Simulation summary

compound, space group, method, E_form [eV atom⁻¹], experimental value
TiO2, P321, HSE06 hybrid DFT, -3.15, "TiO2 (P42/mnm): formation enthalpy = -943.9 kJ/mol, or -3.261 eV/atom (298 K, CODATA review of thermochemical data)"
NiK2F5, P2_12_12_1, r2SCAN+U, -2.56, -